How well do first-principles methods describe K4SnO4 (P-1)?

Volume: calculated: MACE-MPA-0 (machine-learned potential) 21.17 Å³/atom; r²SCAN+rVV10 19.61 Å³/atom; r²SCAN 20.02 Å³/atom; GGA-PBEsol 19.93 Å³/atom; GGA-PBE 20.97 Å³/atom | measured: 19.83 Å³/atom (diffraction)
Density: calculated: r²SCAN+rVV10 3.19 g/cm³; GGA-PBEsol 3.14 g/cm³; r²SCAN 3.13 g/cm³; GGA-PBE 2.98 g/cm³ | measured: 3.12 g/cm³